HSE predicts that Co2Fe3Mn2 (Cm) ([010], [001] shear strain component = +5.4%) has a calculated band gap of 0.00 eV.
PET-OMat-S (machine-learned potential) predicts that Mg4La4CdAg3In4 (P-43m) has a lowest optical phonon at the zone centre (negative if imaginary) of 24.05 cm⁻¹.
HISS predicts that GaHgVZn (Pmma) has a density of states within about 0.4 eV of the Fermi level of 0.236 states/eV per atom.
HSE predicts that MgS2Sn (P4/nmm) (keeping the MgSnSe2 lattice) has a calculated band gap of 1.48 eV.
HISS gives C3H6N8 (P-1) (remark: doubtful) a hole mass (harmonic mean over directions) of 2.675 m_e.
r²SCAN gives purple plague (AuAl2) (Fm-3m) a volume of 18.0 Å³/atom. Experimentally, it has a volume of 18.00 Å³/atom (diffraction).
PET-OMAD-S (machine-learned potential) gives Pb3MgSe4 (R-3m) an elastic constant C44 of 37.53 GPa, a Poisson's ratio (Hill average) of 0.303, a longitudinal speed of sound in a polycrystal of 3.285 km/s, a transverse speed of sound in a polycrystal of 1.747 km/s and an elastic Debye temperature of 195.4 K.
SG4 predicts that AuCu6Pd2Pt3 (I4mm) (remark: doubtful: the average over energy may be far from the value at the Fermi level itself, and can even change the other way) has a density of states within about 0.4 eV of the Fermi level of 0.835 states/eV per atom.
B1WC predicts that MgGaAlSe2TeS (P1) (P1 order with 50% unlike pairs) (remark: doubtful: it includes the strain energy of another functional's geometry) has an energy relative to the P1 order with 100% unlike pairs of 8.071 meV/atom.
HSE gives C2W (R-3m) (keeping the WB2 lattice) a density of states within about 0.2 eV of the Fermi level of 0.252 states/eV per atom and a mean Fermi velocity of 9.201 10⁵ m/s.
BEEF-vdW gives FeNi4Pt (C2/m) ([001], [010] shear strain component = +1.8%) a net magnetic moment of 0.94 μB/atom.
WC gives GeMoSi (P3212) ((11-20) in-plane biaxial strain of +1.5%, no out-of-plane cell relaxation) (remark: doubtful: the gap is so narrow that the bands may be crossed or inverted) a calculated smallest direct gap of 0.358 eV.
r2SCAN+D4 gives C2F3N (P21/c) (under 1.5 GPa) a volume of 12.7 Å³/atom.
GGA-PBEsol predicts that Au3CuNi8 (P-6m2) has a net magnetic moment of 0.27 μB/atom.
GGA-PBEsol predicts that Ca2LuO6Ru (P4/mmm) has a density of states within about 0.2 eV of the Fermi level of 0.384 states/eV per atom and a largest spin moment on one atom of 1.639 μB.
GW (G₀W₀@PBE) gives Ba2MgO6S (Fm-3m) a calculated band gap of 3.46 eV.
GGA-PBEsol gives cinnabar CdTe (P3121) (+3.6% shear strain between [11-20] and [0001]) (remark: doubtful: the gap is so narrow that the bands may be crossed or inverted) a calculated smallest direct gap of 0.173 eV. As measured, unstrained CdTe (F-43m) has a band gap of 1.5 eV (bulk).
PET-OMat-S (machine-learned potential) gives Mg3RuAu2 (P4/mmm) a volume of 17.0 Å³/atom.
HSE gives Mo3NiPt2Si3 (P3m1) a bulk modulus of 198 GPa.
MACE-MPA-0 (machine-learned potential) gives AlHf2Zn (Pmmm) a bulk modulus of 106 GPa.
MACE-MPA-0 (machine-learned potential) gives AsCsK2O4 (I-42m) ([110] axis strained uniaxially by +1%) an energy relative to the unstrained cell of 0.112 meV/atom and a uniaxial stress, positive in tension of 0.170 GPa.
LDA gives FeBr3 (iron(III) bromide) (R-3) (under 2 GPa) a largest spin moment on one atom of 3.713 μB. As measured, FeBr3 (R-3) at ambient pressure has an ordered moment of 4.9 μB (single crystal, for Fe, 4.8 K, single-crystal neutron diffraction).
CHGNet 0.3.0+D3(BJ) (machine-learned potential) gives MgTa2O6 (magnesium tantalate) (C2/m) a shear modulus (Hill average) of 37.66 GPa, a Young's modulus (Hill average) of 101.8 GPa, a Poisson's ratio (Hill average) of 0.352, a longitudinal speed of sound in a polycrystal of 4.805 km/s, a transverse speed of sound in a polycrystal of 2.298 km/s and an elastic Debye temperature of 331.7 K.
r²SCAN predicts that Cr2B3 (Cmcm) (-1% uniaxial strain along [010]) has a volume of 7.7 Å³/atom. When unstrained Cr2B3 (Cmcm) is measured, the volume is 8.10 Å³/atom (diffraction).
HSE predicts that AuCoNa2O4 (Pm) has a calculated band gap of 3.57 eV.
PET-MAD-S 1.6 (machine-learned potential) gives ordered Hf0.5Ti0.5Rh3 (P4/mmm) (-2.4% equibiaxial strain in (001)) a volume of 14.2 Å³/atom.
GGA-PBEsol predicts that CaPt6Ti (P4/mmm) has a density of states within about 0.2 eV of the Fermi level of 0.684 states/eV per atom.
GGA-PBEsol gives Al4Ir3Pt9 (Amm2) a formation energy of -0.60 eV/atom.
HSEsol gives As2CuHgLu (P3m1) a calculated smallest direct gap of 0.225 eV.
r2SCAN-L predicts that SrMgAg5 (I-4m2) (+1% biaxial strain in the (001) plane, other dimensions held) has a density of states within about 0.2 eV of the Fermi level of 0.380 states/eV per atom.
HSE predicts that ZnTiO3 (I4/mcm) has a volume of 10.4 Å³/atom.
vdW-DF-cx predicts that Mo4SeTe7 (Pm) has a mean electron effective mass of 0.79 m_e.